Calculations on wurtzite ZnS (+1.5% uniaxial strain parallel to [1-100]) with GLLB-SC yield a hole mass (harmonic mean over directions) of 0.569 m_e. When unstrained ZnS (P63mc) is measured, the hole mass is 1.4 m_e (along c, top). With PET-MAD-S 1.6 (machine-learned potential), we obtain for Si5Sn (R32) (remark: without LO-TO splitting) a top optical phonon of 270 cm-1. Calculations on Li2AgAuPd2O4 (Pmm2) with DFT (PBE) (remark: doubtful: the gap is so narrow that the bands may be inverted) yield a hole mass (harmonic mean over directions) of 0.479 m_e. Calculations on LuBi2N3 (Immm) with MACE-MPA-0 (machine-learned potential) yield a lowest optical phonon at the zone centre (negative if imaginary) of -230.6 cm⁻¹. With Tersoff (force field), we obtain for Ge9Si (I-4m2) (remark: without LO-TO splitting) a top optical phonon of 432 cm-1. With HSE06@PBE, we obtain for a 2D sheet of MoSSe an electron affinity of 3.7 eV. With DFT (PBEsol), we obtain for hcp Al (P6_3/mmc) (remark: without LO-TO splitting) a top optical phonon of 309 cm-1. Calculations on CsRbMnHgF6 (P4_2/mmc) with PBE+U yield a volume of 18 Å³/atom. Calculations on YAlO3 (R3) with SevenNet-l3i5 (machine-learned potential) yield a lowest optical phonon at the zone centre (negative if imaginary) of 157.9 cm⁻¹. With DFT-LDA, we obtain for delafossite LaCuO2 (R-3m) a theoretical smallest direct gap of 2.507 eV. With PET-MAD-S 1.6 (machine-learned potential), we obtain for HfNF (F-43m) a lowest optical phonon at the zone centre (negative if imaginary) of 224.4 cm⁻¹. Calculations on HfZr3O8 (C222) with SevenNet-l3i5 (machine-learned potential) yield a bulk modulus of 177 GPa. With DFT (PBE), we obtain for rhombohedral GeSe ((0001)-plane biaxial strain: -1%) a volume of 23 Å³/atom. In experiments on unstrained GeSe (Pnma), the volume is 22.57 Å³/atom (diffraction). With DFT-LDA, we obtain for rhombohedral Sb ((0001)-plane biaxial strain: +1.2%) (remark: doubtful: the k-mesh, or the interpolation on it, may be too coarse) a density of states within about 0.2 eV of the Fermi level of 0.079 states/eV per atom. Calculations on Cr2CoGa (Fm-3m) (at 3 GPa) with RPBE yield a volume of 13 Å³/atom. With r2SCAN meta-GGA, we obtain for inverse perovskite Ti3InC a density of states within about 0.2 eV of the Fermi level of 0.611 states/eV per atom. With DFT (PBEsol), we obtain for diamond cubic Si (remark: without LO-TO splitting) a top optical phonon of 508 cm-1. When it is measured, the highest zone-centre phonon is 520 cm⁻¹ (diamond cubic, single crystal, micro-Raman). Calculations on MgZn7S6Se2 (P3m1) (+3% biaxial strain in the (0001) plane, other dimensions held) with HSE06 hybrid DFT yield a theoretical band gap of 2.6 eV. Calculations on HfTiOs2As2 (Amm2) with DFT-LDA yield a longest distance from As to its first shell of neighbours of 2.818 Å. Calculations on In3AlO6 (R3) with DFT (PBEsol) (remark: without LO-TO splitting) yield a top optical phonon of 621 cm-1. Calculations on TaSiC2 (P63mc) with DFT (PBEsol) yield a lattice constant a of 3.191 Å, a lattice constant c of 11.05 Å, a density of 7.941 g/cm³ and a mean distance to the nearest neighbour of 1.957 Å. Calculations on MgGeP2 (Pna21) with MS2 (remark: doubtful: it includes the strain energy of another functional's geometry) yield an energy of formation of -0.4 eV/atom. With DFT (PBEsol), we obtain for Ag2GaAlO4 (P-3m1) a lowest optical phonon at the zone centre (negative if imaginary) of 40.92 cm⁻¹. Calculations on Ag2Nb3S6Te (Amm2) (+3% biaxial strain in the (001) plane) with r2SCAN meta-GGA yield a density of states within about 0.4 eV of the Fermi level of 0.377 states/eV per atom, an energy relative to the unstrained cell of 18.74 meV/atom and a mean in-plane stress, positive in tension of 4.809 GPa. Calculations on ZrHfSiO6 (P2221) (P2221 order with 100% unlike pairs) with HSE06 hybrid DFT (remark: doubtful: it includes the strain energy of another functional's geometry) yield an energy relative to the P2 order of 0.019 meV/atom. With RPBE, we obtain for SnSe (F-43m) (remark: doubtful: it includes the strain energy of another functional's geometry) an energy relative to the Pnma structure of 162.4 meV/atom. Calculations on MoNi2Sn (Fm-3m) (+0.5% biaxial strain in the (001) plane) with DFT (PBE) yield a theoretical band gap of 0.0 eV. Calculations on HfNiSi (F-43m) (+2.25% uniaxial strain along [001], other dimensions held) with DFT (PBEsol) yield a theoretical smallest direct gap of 1.069 eV. With LDA (VWN), we obtain for BaSrHf2O6 (Fm-3m) a theoretical smallest direct gap of 3.596 eV. Calculations on a 2D sheet of ZrAsBr (both in-plane lattice constants changed by +4%) with DFT (PBE) (remark: doubtful) yield an electron affinity of 4.6 eV. Calculations on Al2GeSiO7 (Cm) with DFT (PBE) yield an energy of formation of -2.5 eV/atom. Calculations on MnFeCo4Ni2 (P3m1) ((0001)-plane biaxial strain: +1%) with r2SCAN meta-GGA yield a net moment of 1.8 μB/atom.